| Compound | Space group | System | Functional | Calculated band gap [eV] | experiment |
|---|---|---|---|---|---|
| ordered Al0.75In0.25N | P63mc | - | HSE06@PBE | 3.9 | - |
| TiSi3O8 | P3 | - | r²SCAN | 4.7 | - |
| wurtzite AlN | P63mc | -2.25% uniaxial strain along [11-20], other dimensions held | HSE06 | 5.8 | unstrained AlN (wurtzite, P63mc): band gap = 6.2 eV (298 K) |
| wurtzite ZnO | - | uniaxial strain ∥ [11-20]: +0.5% | PBE0@PBE | 3.3 | unstrained ZnO (adamantine, P63mc): band gap = 3.3 eV (300 K) |
| GeScSbTe4 | I-4m2 | uniaxial strain ∥ [001]: -0.75% | LAK | 0.0 | - |
| Al7Te10 | R32 | - | HSE06@PBE | 2.2 | - |
| cubic KNbO3 | - | - | PBE0@PBE | 4.1 | - |
| C | Fd-3m | +1% (001) biaxial strain | GW (G0W0 from PBE) | 5.2 | unstrained C (diamond, Fd-3m): band gap = 5.47 eV (300 K) |
| MgCdZn2S4 | P3m1 | 20% unlike-species pairs, P3m1 ordering | PBEsol | 1.8 | - |
| Ge2Si | P3m1 | +1% uniaxial strain along [11-20] | r²SCAN | 0.3 | - |
| TlInN2 | Cm | +4.5% shear strain between [001] and [010] | LDA | 0.0 | - |
| Cu2InAlO4 | P-3m1 | -2% (10-10) biaxial strain | PBEsol | 0.8 | - |
| NaBiS2 | R-3m | +0.8% biaxial strain in the (0001) plane | HSE06@PBE | 2.1 | NaBiS2 (alloy, Fm-3m): band gap = 1.4 eV (nanostructure, optical absorption) |
| Se | Pmc21 | under 1.5 GPa pressure | LDA | 0.0 | Se (P3121) at ambient pressure: band gap = 1.74 eV |
| WMoS3Se | - | isolated sheet | HSE03 | 2.0 | - |
| ordered Cd0.2Zn0.8Te | I-4m2 | - | HSE06 | 1.8 | - |